- Nb2 S3 Te1, free-standing 2D crystal: RPBE average DOS within approximately ±0.2 eV of the Fermi level 0.883 states/eV per atom
- trigonal Se4 Sn1 Zr1 (P3̄m1, no. 164), on the lattice of ZrSnS4: PBE+D3(BJ) average DOS within approximately ±0.2 eV of the Fermi level 0.160 states/eV per atom
- cubic indium (In) (Im3̄m, no. 229): AM05 average DOS within approximately ±0.2 eV of the Fermi level 0.462 states/eV per atom, average electron speed at the Fermi level 15.17 10⁵ m/s, single-crystal elastic constant C11 40.24 GPa, single-crystal elastic constant C12 41.02 GPa, single-crystal elastic constant C44 10.81 GPa
- Zr2VRu3Si3 (Amm2), +1.8% shear strain between [100] and [010]: DFT (PBE) average DOS within approximately ±0.2 eV of the Fermi level 0.624 states/eV per atom, spin polarisation of the electronic states near the Fermi level 21.52 %, energy relative to the unstrained structure 1.876 meV per atom, tangential stress 2.184 GPa
- trigonal C3 Ge1 Si3 Sn1 (P3m1, no. 156), at 6 GPa: DFT (r2SCAN) average DOS within approximately ±0.2 eV of the Fermi level 0.132 states/eV per atom
- crednerite CuMnO₂, -0.75% uniaxial strain along [010]: DFT (PBE) (remark: doubtful) average DOS within approximately ±0.2 eV of the Fermi level 0.082 states/eV per atom, spin polarisation of the electronic states near the Fermi level 25.22 %
- tetragonal Al6 Hg1 Zn1 (P4/mmm, no. 123), -2.4% biaxial strain in the (110) plane: WC average DOS within approximately ±0.2 eV of the Fermi level 0.364 states/eV per atom
- rhombohedral gallium antimonide (GaSb) (R3̄m, no. 166): rev-vdW-DF2 average DOS within approximately ±0.2 eV of the Fermi level 0.049 states/eV per atom
- rhombohedral Br1 Lu1 P1 Sn1 (R3m, no. 160), -0.75% uniaxial strain along [0001]: DFT (r2SCAN) average DOS within approximately ±0.2 eV of the Fermi level 0.530 states/eV per atom, average electron speed at the Fermi level 2.603 10⁵ m/s
- Hf1 S2 Se2 W1, free-standing 2D crystal, on the lattice of HfZrS2Se2: RPBE average DOS within approximately ±0.2 eV of the Fermi level 0.761 states/eV per atom
- B2 LaMg (Pm3̄m, no. 221): SCAN average DOS within approximately ±0.2 eV of the Fermi level 1.016 states/eV per atom, average electron speed at the Fermi level 3.612 10⁵ m/s
- CsCl-type IrAl, at 1.5 GPa: DFT-LDA (remark: doubtful) average DOS within approximately ±0.2 eV of the Fermi level 0.275 states/eV per atom
- Au2ZnSnTe4 (I-42m): RPBE average DOS within approximately ±0.2 eV of the Fermi level 0.191 states/eV per atom
- hexagonal Ca1 Cd1 Pb1 (P6̄2m, no. 189), on the lattice of CaCdSn: PBE+D3(BJ) average DOS within approximately ±0.2 eV of the Fermi level 0.176 states/eV per atom
- orthorhombic Si4 Ta1 Ti1 (F222, no. 22), at 2.5 GPa: DFT (PBEsol) average DOS within approximately ±0.2 eV of the Fermi level 0.256 states/eV per atom
- Ta3CN2 (Amm2), +0.5% biaxial strain in the (010) plane: DFT (PBE) (remark: doubtful: the average over energy may be far from the value at the Fermi level itself, and can even change the other way) average DOS within approximately ±0.2 eV of the Fermi level 0.220 states/eV per atom
- monoclinic Mo1 N5 W4 (Cm, no. 8), at 4 GPa: LAK average DOS within approximately ±0.2 eV of the Fermi level 0.497 states/eV per atom
- Rh (Fm-3m): DFT (PBE) average DOS within approximately ±0.2 eV of the Fermi level 1.363 states/eV per atom, average electron speed at the Fermi level 5.887 10⁵ m/s, Hill-averaged shear modulus GH 154.0 GPa, Hill-averaged Young's modulus 385.4 GPa, single-crystal elastic constant C11 412.9 GPa, single-crystal elastic constant C12 181.2 GPa; vs expt.: shear modulus 147 GPa (fcc), Young's modulus 378.93 GPa (polycrystal, 298 K), C11 412.6 GPa (single crystal, 300 K), C12 194 GPa (fcc, 300 K)
- tetragonal Li1 Sc1 (P4/mmm, no. 123): r2SCAN+D3(BJ) (remark: doubtful: it relaxed to a cell whose proportions differ from the given one's by over 8%) average DOS within approximately ±0.2 eV of the Fermi level 1.224 states/eV per atom, ΔE relative to the P4/nmm ordered structure (17% unlike pairs) 62.91 meV per atom
- hexagonal Pt1 Si1 V1 (P6₃/mmc, no. 194), -1.5% biaxial strain in the (0001) plane: DFT (PBEsol) average DOS within approximately ±0.2 eV of the Fermi level 0.897 states/eV per atom, spin polarisation of the electronic states near the Fermi level 11.92 %, highest spin magnetic moment among all atomic sites 0.346 μB, energy relative to the unstrained structure 9.314 meV per atom, mean in-plane stress (negative in compression) -7.365 GPa
- Pt2Mo-type MoNi₂: DFT (PBE) average DOS within approximately ±0.2 eV of the Fermi level 0.742 states/eV per atom, average electron speed at the Fermi level 3.734 10⁵ m/s
- Pt2Mo-type VNi₂, +3% uniaxial strain along [100]: DFT-LDA average DOS within approximately ±0.2 eV of the Fermi level 0.881 states/eV per atom, average electron speed at the Fermi level 3.230 10⁵ m/s
- cubic Hf1 K1 La1 Nb1 O6 (F4̄3m, no. 216): TPSS average DOS within approximately ±0.2 eV of the Fermi level 0.246 states/eV per atom
- ZrVSe4 (P4/mmm): DFT (r2SCAN) (remark: doubtful) average DOS within approximately ±0.2 eV of the Fermi level 0.234 states/eV per atom, spin polarisation of the electronic states near the Fermi level -3.15 %
- rhombohedral C1 S1 Ta2 (R3̄m, no. 166): DFT (r2SCAN) average DOS within approximately ±0.2 eV of the Fermi level 0.360 states/eV per atom, average electron speed at the Fermi level 5.540 10⁵ m/s
- Cd2Sn2S3Te (P3m1), on the lattice of Cd2Zn2S3Te: optB88-vdW average DOS within approximately ±0.2 eV of the Fermi level 0.312 states/eV per atom
- orthorhombic Ir1 Pt1 Si2 (Pmn2₁, no. 31), -2.25% uniaxial strain along [010]: DFT (r2SCAN) average DOS within approximately ±0.2 eV of the Fermi level 0.121 states/eV per atom
- WNbSi2 (R-3m): revTPSS average DOS within approximately ±0.2 eV of the Fermi level 0.746 states/eV per atom, average electron speed at the Fermi level 4.744 10⁵ m/s
- CsCl-type AgZn: DFT (r2SCAN) average DOS within approximately ±0.2 eV of the Fermi level 0.239 states/eV per atom, average electron speed at the Fermi level 14.68 10⁵ m/s
- tungsten ditelluride (WTe₂), free-standing 2D crystal, +0.75% biaxial strain in its plane: DFT (r2SCAN) average DOS within approximately ±0.2 eV of the Fermi level 0.108 states/eV per atom, energy relative to the unstrained structure 1.703 meV per atom, average in-plane stress (tensile positive) 1.014 N/m
- monoclinic Ag1 Cr1 S4 Ti1 (P2/m, no. 10): DFT (PBE) average DOS within approximately ±0.2 eV of the Fermi level 0.127 states/eV per atom, spin polarisation of the electronic states near the Fermi level 19.79 %, highest spin magnetic moment among all atomic sites 3.016 μB
- rhombohedral silver (Ag) (R3̄m, no. 166), +3% uniaxial strain along [1-100]: DFT (r2SCAN) average DOS within approximately ±0.2 eV of the Fermi level 0.268 states/eV per atom, average electron speed at the Fermi level 13.92 10⁵ m/s, longitudinal stress in uniaxial tension (+) or compression (−) 2.220 GPa